DFT results

Q: What does hybrid DFT (HSE06) give for an isolated sheet of WSSe (in-plane εxx = εyy = -0.75%) (remark: doubtful)?
A: The CBM depth below vacuum is 3.78 eV.

Task: estimate the DFT (PBEsol) result for an isolated sheet of Ge2Bi3SbTe8 (in-plane εxx = εyy = -1.5%).
Answer: average nearest-neighbor distance 2.969 angstrom, vertical height h between the lowest and highest atoms 11.08 angstrom, smallest first-neighbour distance of bismuth 3.012 angstrom and distance from Bi to its farthest first-shell neighbor 3.235 angstrom

Task: estimate the DFT (PBE) result for ordered Ge0.5Si0.5O2 [F-43m, cubic] (1.5 GPa).
Answer: V/N 19.1 Å³ per atom

Task: estimate the MACE-MPA-0+D3(BJ) (machine-learned potential) result for ordered Hg0.5Zn0.5Se [P3m1, trigonal] (applied [11-20]–[1-100] shear of +1.5%) (remark: without LO-TO splitting).
Answer: ω_max(Γ) 202 cm^-1

Task: estimate the PBE+D3(BJ) result for ZrPtS2Se2 [P2/m, monoclinic] (remark: without LO-TO splitting).
Answer: ω_max(Γ) 311 cm^-1

Q: What does hybrid DFT (HSE06) give for an isolated sheet of tin(II) oxide?
A: The calculated minimum direct band gap is 3.604 eV.

Q: What does TPSS give for ordered In0.8Al0.2As [R3m, rhombohedral] (remark: doubtful: it includes the strain energy of another functional's geometry)?
A: The ΔHf is -0.24 eV per atom.

Task: estimate the DFT (PBE) result for ordered Cd0.25Zn0.75S [P3m1, trigonal] (uniaxial strain ∥ [1-100]: +2.4%, transverse dimensions constant).
Answer: calculated bandgap energy 1.57 eV
Measurements on Cd0.25Zn0.75S (alloy, P63mc) find a band gap of 3.2 eV (film, optical absorption).

Task: estimate the DFT (PBE) result for CoCdB2 [Amm2, orthorhombic].
Answer: V/N 11.1 Å³ per atom

Q: What does DFT (LDA) give for PbCdSeTe [R3m, rhombohedral] (-3% strain applied along the [11-20] axis)?
A: The E_strain is 4.699 meV per atom and the uniaxial stress (tension positive) is -1.870 GPa.

Task: estimate the PET-OMat-S (machine-learned potential) result for Ga2AlAs3 [Imm2, orthorhombic].
Answer: V/N 23.7 Å³ per atom

Task: estimate the DFT (PBE) result for Pt3NiGe2Si2 [Pm, monoclinic].
Answer: ΔHf -0.49 eV per atom